Computed values

AlGaHf (Pmma, #51) by r2SCAN meta-GGA => ρ 8.863 g cm⁻³, average nearest-neighbor distance 2.650 angstrom, length of lattice vector c 7.515 angstrom, Hf-site bond length averaged over the 14 nearest neighbours 2.989 angstrom
Al₃Ga₂InAs₆ (P3m1, #156), +1.5% biaxial strain in the (0001) plane by TASK => calculated band gap 1.34 eV
ZrNbWPd (Immm), -1% uniaxial strain along [010] by HSEsol => cell volume per atom 16.8 Å3/atom
AlMo₃ (Cmcm, #63) by SevenNet-l3i5 (machine-learned potential) => cell volume per atom 15.6 Å3/atom
LaSe₂ (lanthanum diselenide) (Immm, #71), +1.5% biaxial strain in the (010) plane by r2SCAN0+SOC => calculated band gap 2.73 eV; vs observed: LaSe2 (P21/c): band gap 1.06 eV (film, optical transmission)
PtCoGe (F4̄3m, #216) by PET-OMat-S (machine-learned potential) (remark: without LO-TO splitting) => highest optical phonon frequency at Γ 245 1/cm
Ge₆Se₅Te (C2/m, #12) by BLYP => cell volume per atom 26.1 Å3/atom
Y₄As₃S (Cmmm, #65) by PET-OMAD-S (machine-learned potential) => bulk modulus B0 81 GPa
brookite TiO2 (Pbca) by r2SCAN meta-GGA => static dielectric constant κ 61.5; vs observed: static permittivity 80 (brookite, natural mineral sample)
BiLa₆AsO₁₂ (R3̄, #148) by SCAN+rVV10 (remark: doubtful: the cell and its end members may not have kept one structure) => E_mix (ref. La₃BiO₆ and La₃AsO₆, both R3̄) -19.88 meV per atom
V₂SnO₆ (C2/c, #15), on the lattice of SnNb2O6 by r2SCAN meta-GGA => min. optical phonon freq. at Γ (imag. as negative) -117.3 1/cm
Ag₂Ni₃La (Cmmm, #65) by DFT-LDA (remark: doubtful: it includes the strain energy of another functional's geometry) => enthalpy of formation -0.16 eV atom⁻¹
GaNiPtHf (P6̄m2, #187) by PET-OMat-S (machine-learned potential) => C44 56.87 GPa, Poisson's ratio νH in the Hill approximation 0.342, polycrystalline longitudinal sound velocity 4.332 km/s, vt (polycrystal) 2.125 km/s, ΘD (elastic) 282.0 K
NiAl4Ga (P4/mmm) by PET-OMat-S (machine-learned potential) => cell volume per atom 16.8 Å3/atom
La₂C (P3̄m1, #164) by HSE03+SOC => calculated band gap 0.00 eV
Au2ZnSnS3Te (Cm) by PET-MAD-S 1.6 (machine-learned potential) => cell volume per atom 24.7 Å3/atom
GaRuAg (Pmmm, #47) by HSE06 hybrid DFT (remark: without LO-TO splitting) => highest optical phonon frequency at Γ 308 1/cm
As₂Se₃ (arsenic triselenide) (P3̄m1, #164) by rev-vdW-DF2 => calculated band gap 0.41 eV; vs observed: As2Se3 (amorphous): optical gap 1.8 eV (bulk glass)
GaAl4P5 (I-4) by AM05 (remark: doubtful: it includes the strain energy of another functional's geometry) => enthalpy of formation -0.50 eV atom⁻¹
Ta2SiGe (P2/m) by optB88-vdW (remark: doubtful: it includes the strain energy of another functional's geometry) => enthalpy of formation -0.07 eV atom⁻¹
TaScN₂O (Pmc2₁, #26), on the lattice of YTaN2O by r2SCAN+D3(BJ)-ATM => calculated smallest direct gap 2.086 eV
PtSnTiS₆ (R3, #146) by HSE06+D3(BJ) => calculated smallest direct gap 1.577 eV, harmonic average of the effective mass of holes over crystal directions 0.655 mₑ
CuLiNaPS₄ (I4̄, #82), -1.6% biaxial strain in the (001) plane by HSE06 hybrid DFT => calculated band gap 3.30 eV
ordered Na₁.₅Li₀.₅BF₅ (C2/m, #12) by r2SCAN meta-GGA (remark: doubtful: two programs disagree under PBEsol) => mean interatomic distance between lithium and its 6 nearest neighbouring atoms 2.166 angstrom
PbCdAg₂Te₄ (I4̄2m, #121) by revTPSS => calculated band gap 0.00 eV
Ru₃Mo₅ (Cmmm, #65) by WC (remark: doubtful: it includes the strain energy of another functional's geometry) => enthalpy of formation 0.17 eV atom⁻¹
AlIr₂HfCa (I4̄m2, #119) by HSE06 hybrid DFT => bulk modulus B0 130 GPa
B₅P₂As₂Sb (Imm2, #44) by mTASK (remark: doubtful) => harmonic average of the effective mass of holes over crystal directions 0.267 mₑ
ZnSnAs₂ (zinc tin arsenide) (P4̄m2, #115) by DFT (PBEsol) => min. optical phonon freq. at Γ (imag. as negative) 56.78 1/cm, directionally averaged lattice thermal conductivity κL at 300 K 18.55 W/(m K), phonon thermal conductivity κph in the plane normal to c at 300 K 19.13 W/(m K), lattice thermal conductivity parallel to c (300 K) 17.38 W/(m K), isotopically pure lattice thermal conductivity κ_pure at 300 K, averaged over x, y and z 19.15 W/(m K); vs observed: ZnSnAs2 (I-42d): thermal conductivity 5.6 W/(m K) (polycrystal, 300 K, flash thermal diffusivity); ZnSnAs2 (chalcopyrite, I-42d): thermal conductivity 15 W/(m K) (300 K)
ScY₃O₆ (R3̄, #148), -1% uniaxial strain along [11-20] by DFT (PBEsol) => strain energy 0.818 meV per atom, uniaxial stress (tension positive) -1.886 GPa
PdLaSi (P6̄m2, #187), +2.4% uniaxial strain along [1-100] by HISS+SOC => calculated band gap 0.00 eV
ordered MgHf₀.₅Ti₀.₅N₂ (P2/m, #10) by HSE06 hybrid DFT => mean interatomic distance between magnesium and its 6 nearest neighbouring atoms 2.240 angstrom